Simulation summary

Task: estimate the HISS result for AgCu₅ (#123) (pressurized to 20 GPa).
Answer: lowest zone-centre optic mode frequency (negative when imaginary) 93.57 cm⁻¹

Task: estimate the SCAN result for WMoRu2 (P4/mmm).
Answer: formation energy from the elements 0.1 eV/atom

Q: What does PBEsol give for MgTl₂SnS₄ (#121) (remark: doubtful)?
A: The average electronic part of the relative permittivity is 7.976 and the zero-frequency electronic refractive index (directional average) is 2.824.

When unstrained SrO (Fm-3m) is measured, the highest zone-centre phonon is 227 cm⁻¹ (infrared dielectric response).
Q: What does sX-LDA give for rock-salt SrO (Fm-3m) (+1.2% shear strain between [001] and [110]) (remark: without LO-TO splitting)?
A: The highest phonon wavenumber at q = 0 (without LO–TO splitting) is 241 cm⁻¹.

Task: estimate the PBEsol result for Sc3Pd2Al3Si (P-62m) (remark: without LO-TO splitting).
Answer: highest phonon wavenumber at q = 0 (without LO–TO splitting) 332 cm⁻¹

Task: estimate the HSE06 result for RbCrF₆ (#148) (remark: doubtful).
Answer: formation energy from the elements -2.5 eV/atom

Task: estimate the PET-OMAD-S (machine-learned potential) result for Mg₇S₂Se₃Te₂ (#160).
Answer: volume per atom 27 Å³ per atom

Task: estimate the PBEsol result for V₄CrFe (#123) (-1% isotropic strain within the (001) plane).
Answer: lowest zone-centre optic mode frequency (negative when imaginary) 122.8 cm⁻¹

Task: estimate the PET-OMat-S (machine-learned potential) result for Al₂NP (#160) (-3% isotropic strain within the (0001) plane).
Answer: E(ε) − E(0) 17.73 meV per atom and average in-plane stress (tensile positive) -6.811 GPa

Task: estimate the r2SCAN result for TiW (#35).
Answer: volume per atom 16 Å³ per atom

Q: What does PBEsol give for NaMgLaAg (F-43m)?
A: The formation energy from the elements is 0.0 eV/atom.

Q: What does PBEsol give for YScGe2O7 (C2) (-0.8% biaxial strain in the (001) plane)?
A: The lowest zone-centre optic mode frequency (negative when imaginary) is 69.54 cm⁻¹.

Task: estimate the TM result for ordered AlAs₀.₆Sb₀.₄ (#44) (+1% isotropic strain within the (001) plane).
Answer: computed min. direct gap 0.691 eV

Q: What does WC give for Ba₂ScAgO₄ (#123)?
A: The formation energy from the elements is -2.5 eV/atom.

Q: What does TASK give for VCu (#65) (in the VIr lattice)?
A: The D(E) averaged from about 0.2 eV below to about 0.2 eV above EF is 1.246 states/eV per atom and the Fermi-surface average of vF is 1.920 10⁵ m/s.

Q: What does r2SCAN give for BaAg₂Se₂ (#164)?
A: The computed min. direct gap is 1.098 eV.

Q: What does MACE-MPA-0 (machine-learned potential) give for PbGe₈Si₃ (#156)?
A: The lowest zone-centre optic mode frequency (negative when imaginary) is 33.30 cm⁻¹.

Task: estimate the BEEF-vdW result for K2AlTlTe4 (I-42m).
Answer: lowest zone-centre optic mode frequency (negative when imaginary) 41.07 cm⁻¹

Q: What does PBEsol give for AuGaSn (#216)?
A: The D(E) averaged from about 0.2 eV below to about 0.2 eV above EF is 0.339 states/eV per atom, the Fermi-surface average of vF is 10.62 10⁵ m/s, the G_VRH is 13.01 GPa, the Hill-averaged Young's modulus is 37.04 GPa, the elastic stiffness c11 is 99.09 GPa and the elastic stiffness c12 is 71.75 GPa.

Task: estimate the HISS+SOC result for HfNF (#166).
Answer: computed bandgap energy 4.2 eV

Task: estimate the r2SCAN result for V4SnB2Se (P-6m2) (on the lattice of V4SnC2Se).
Answer: average nearest-neighbor distance ⟨dNN⟩ 2.241 Å and average B-site bond length (6 nearest neighbors) 2.110 Å

Q: What does PBEsol give for Ba2InO3F (P4/nmm) (-1% biaxial strain in the (001) plane) (remark: without LO-TO splitting)?
A: The highest phonon wavenumber at q = 0 (without LO–TO splitting) is 606 cm⁻¹.

Q: What does rVV10 give for Sn₆SiS₆O₂ (#44)?
A: The volume per atom is 26 Å³ per atom.

Task: estimate the r2SCAN result for 4H-Ge (P63/mmc) (+3.6% biaxial strain in the (11-20) plane, other dimensions held).
Answer: E(ε) − E(0) 29.73 meV per atom and average in-plane stress (tensile positive) 5.388 GPa